Simulation summary

Q: What does revPBE give for a free-standing 2D crystal of GeSb2SeTe3 (remark: doubtful: the k-points may have missed a band edge, or a crossing of bands)?
A: The directional harmonic mean hole mass ⟨1/mh*⟩⁻¹ is 0.381 m_e.

Task: estimate the GLLB-SC result for Cs2TeSe2 (Cmc21) (-0.8% [010] uniaxial strain).
Answer: CBM effective mass 0.50 m_e

Task: estimate the SevenNet-l3i5 (machine-learned potential) result for HgSnSeTe (R3m) (remark: without LO-TO splitting).
Answer: maximum zone-center phonon frequency (no LO-TO splitting) 108 cm^-1

Task: estimate the r²SCAN result for a free-standing 2D crystal of ZnSiS3.
Answer: ΔHf -0.51 eV atom⁻¹

Task: estimate the GGA-PBE result for Al2PAs (P-4m2) (+1% [110] uniaxial strain).
Answer: average volume per atom 22.3 Å³ per atom

Task: estimate the LDA result for MgZnO2 (Cmmm).
Answer: average volume per atom 12.0 Å³ per atom

Q: What does LDA give for PZO (PbZrO3) (P4mm)?
A: The average volume per atom is 14.1 Å³ per atom.
As measured, PbZrO3 (Pbam) has a volume of 14.27 Å³/atom (100 K, diffraction).

Task: estimate the GGA-PBEsol result for SrHCl (P63/mmc).
Answer: CBM effective mass 0.61 m_e

Task: estimate the GGA-PBEsol result for Co3N4 (Fd-3m) (using the Co3O4 cell parameters) (remark: doubtful).
Answer: average DOS within approximately ±0.4 eV of the Fermi level 0.844 states/eV per atom

Q: What does rVV10 give for NbMo2PtS8 (P-6m2) (remark: doubtful: it includes the strain energy of another functional's geometry)?
A: The ΔHf is -0.69 eV atom⁻¹.

Q: What does GGA-PBE give for Mn3ZnN (Pm-3m) (remark: not the ground state; without LO-TO splitting)?
A: The maximum zone-center phonon frequency (no LO-TO splitting) is 622 cm^-1.

Q: What does PBE+D3(BJ) give for GeSSe (P3m1)?
A: The average volume per atom is 20.8 Å³ per atom.

Task: estimate the LDA result for 2H-copper scandium oxide (P63/mmc).
Answer: average volume per atom 12.2 Å³ per atom
In experiments on CuScO2 (P63/mmc), the volume is 12.77 Å³/atom (100 K, diffraction).

Q: What does PBE+D3(BJ) give for Janus SnSSe (P3m1) (+1.5% biaxial strain in the (0001) plane)?
A: The CBM effective mass is 0.31 m_e.

Q: What does MACE-MPA-0 (machine-learned potential) give for KLiNb2O6 (R3)?
A: The average volume per atom is 13.3 Å³ per atom.

Q: What does GGA-PBEsol give for FeCo3PtNi3 (P-4m2)?
A: The net magnetic moment μ is 1.24 Bohr magnetons per atom.

Q: What does PET-OMat-S (machine-learned potential) give for CaZrPd4Bi2 (R-3m)?
A: The average volume per atom is 20.9 Å³ per atom.

Q: What does GGA-PBE give for TiSi2O6 (C222) (using the SnSi2O6 cell parameters)?
A: The directional harmonic mean hole mass ⟨1/mh*⟩⁻¹ is 2.297 m_e.

Q: What does GGA-PBE give for CdCuAl4O8 (F-43m)?
A: The ΔHf is -2.34 eV atom⁻¹.

Task: estimate the MACE-MPA-0 (machine-learned potential) result for GeSi3 (Pmn21) (remark: without LO-TO splitting).
Answer: maximum zone-center phonon frequency (no LO-TO splitting) 404 cm^-1
Experimentally, Si0.75Ge0.25 (diamond-type random alloy, Fd-3m) has a highest zone-centre phonon of 502 cm⁻¹ (film, 300 K, Raman scattering).

Task: estimate the optB88-vdW result for Ca5OSe4 (I4/mmm) (pressurized to 8 GPa).
Answer: average volume per atom 21.3 Å³ per atom

Q: What does GLLB-SC give for chalcopyrite magnesium germanium phosphide?
A: The calculated energy gap is 2.51 eV.
Measurements on MgGeP2 (sphalerite, F-43m) find a band gap of 2.0 eV.

Q: What does LDA give for Nb4C2PS (P-6m2) (under biaxial strain of -1.2% in the (0001) plane)?
A: The average DOS within approximately ±0.2 eV of the Fermi level is 0.429 states/eV per atom.

Task: estimate the WC result for GeTiO3 (Pm-3m) (at 3 GPa).
Answer: calculated energy gap 1.98 eV